crystal; space group; system; method; result; measured
tetragonal ordered K₀.₅Na₀.₅B₅C; I4/m; -; r2SCAN, of the electrons alone, at long wavelengths; "optical refractive index 2.380; double refraction 0.055"; -
YRh2B2; I4/mmm; -; PBE; formation energy from the elements -0.68 eV atom⁻¹; -
tetragonal Bi₂Ni₂ZrCa; I4̄2d; -; r2SCAN+rVV10; calculated electronic band gap 0.45 eV; -
Nb2CAs MAX phase; P63/mmc; -; phonons alone in r2SCAN, at 300 K; electron λ_mfp (300 K, r2SCAN) 7.3 nm; -
tetragonal BaSi₂; I4₁/amd; -; r2SCAN+rVV10; formation energy from the elements -0.42 eV atom⁻¹; BaSi2 (Pnma): formation enthalpy = -36.6 kcal/mol (298 K)
monoclinic Zr₃Mg₂S₆; C2/m; -; r2SCAN; magnetic moment 0.09 Bohr magnetons per atom; -
K2AgVO5; P21/m; -; r2SCAN+rVV10; "crystal density 3.36 g/cc; energy above the convex hull of competing phases 59 meV/atom; cohesive energy of the solid 4.48 eV atom⁻¹"; -
orthorhombic Zr₂HI₃Br₃; Amm2; -; optB86b-vdW; formation energy from the elements -1.00 eV atom⁻¹; -
monoclinic SnBeLiF₇; P2₁/c; -; r2SCAN+rVV10; static dielectric constant 3.6; -
rhombohedral Al₂Zn₃Te₆; R3; -; r2SCAN+rVV10; magnetic moment 0.00 Bohr magnetons per atom; -
Ca4In2N; Cmmm; -; r2SCAN; formation energy from the elements -0.80 eV atom⁻¹; -
zinc-blende ZnSe; -; -; r2SCAN; bulk modulus K 65 GPa; bulk modulus = 59.5 GPa
rhombohedral Ag₂Sr₃Te₂; R3̄m; -; r2SCAN; formation energy from the elements -1.26 eV atom⁻¹; -
PbNb2O6; P21/c; -; r2SCAN; cell volume per atom 13.3 A^3/atom; PbNb2O6 (R3m): volume = 13.62 Å³/atom (diffraction)
SbI3; R-3; -; HSE06+D3; cell volume per atom 38.7 A^3/atom; volume = 42.20 Å³/atom (diffraction)
rhombohedral InBiSe₂I; R3m; gap: HSE06, wavelength: 589, thickness: 500; an independent-particle absorption spectrum (r2SCAN+rVV10, shifted to HSE06's gap); "calculated optical absorption edge minus bandgap 0.06 eV; spread of the absorption onset energy E_onset between polarisations 0.54 eV; abs. coeff. (589 nm) 3.04 per μm; photovoltaic efficiency limit for an absorber thickness of 500 nm 29.0 %; RI at 589 nm 3.56; 589 nm birefringence 0.221"; -
ilmenite-type ZnSiO₃; -; -; r2SCAN; magnetic moment 0.00 Bohr magnetons per atom; -
MgPtO3; R-3; temperature: 300, grain: 20; Boltzmann equation in PET-MAD, on a structure that the potential relaxed and DFT didn't; "coherence (tunnelling) conductivity normalised to total κL at room temperature (BTE, MLIP force constants) 1 %; Γ_4ph/Γ_total of heat-carrying modes (300 K, BTE, ML potential) 6 %; phonon mean free path at which the normalized cumulative κL reaches 0.5 (BTE with an MLFF, T = 300 K) 59.8 nm; mean phonon thermal conductivity κph at room temperature and 20 nm grain size from the Boltzmann transport equation with a machine-learned interatomic potential 5.39 W m-1 K-1"; -
NaPd2Sb; Fm-3m; -; isotropic Eliashberg theory in PBEsol; isotropic Eliashberg Tc 1.7 K; -
orthorhombic CsMoO₆As; Fddd; -; r2SCAN; magnetic moment 0.00 Bohr magnetons per atom; -
NaMgBi; Cmc21; -; r2SCAN+rVV10; formation energy from the elements -0.48 eV atom⁻¹; -
hexagonal AuCoO₂; P6₃/mmc; -; r2SCAN with spin-orbit coupling; "electronic band gap (r2SCAN meta-GGA, SOC included) 0.47 eV; topologically nontrivial band gap (r2SCAN) 0.00 eV"; -
tetragonal SnAl₅Li₂; P4/mmm; -; r2SCAN; cell volume per atom 17.3 A^3/atom; -
C3HSe; Cmcm; -; r2SCAN+D4; "crystal density 2.61 g/cc; energy above the convex hull of competing phases 353 meV/atom"; -